First-principles data

AlGa2In2N5 in I-4m2, No. 119 / DFT (PBEsol) / calculated E_gap: 0.83 eV
Hf2SSe3 in Pm, No. 6 / DFT-LDA / calculated E_gap: 0.39 eV [experiment: Hf2SSe3 (alloy, P-3m1): band gap 1.35 eV (300 K, optical absorption edge)]
LiCu3TiTe4 in P-43m, +1.5% biaxial strain in the (111) plane / hybrid DFT (HSE06) / calculated E_gap: 1.79 eV [experiment: unstrained LiCu3TiTe4 (P-43m): band gap 1.34 eV (powder, diffuse reflectance)]
Au3Pd3Nb2Mg4 in I4/mmm, No. 139 / hybrid DFT (HSE06) / calculated E_gap: 0.00 eV
TeSe3O8 in Ama2, -3% uniaxial strain along [010] / HSE06+D3(BJ) / calculated E_gap: 4.62 eV
Pt2B in P6_3/mmc, No. 194, +0.75% isotropic strain within the (0001) plane / OFR2 / calculated E_gap: 0.00 eV
Ga2TeS in P-3m1, No. 164, under +4.5% shear between [1-100] and [0001] / rVV10 / calculated E_gap: 0.32 eV
Zn3Ca2SrBa6 in Cmm2, No. 35, +3% isotropic strain within the (001) plane / mBEEF / calculated E_gap: 0.00 eV
KNaNb2O6 in Pm / TPSSh / calculated E_gap: 2.90 eV
Zn2Hg3CdSe6 in P1, No. 1 / hybrid DFT (HSE06) / calculated E_gap: 0.78 eV
strontium carbonate in R3m, No. 160, -2.25% isotropic strain within the (11-20) plane / hybrid DFT (HSE06) / calculated E_gap: 6.35 eV
Cu2LaSrSb2 in P-3m1, No. 164 / hybrid DFT (HSE06) / calculated E_gap: 0.00 eV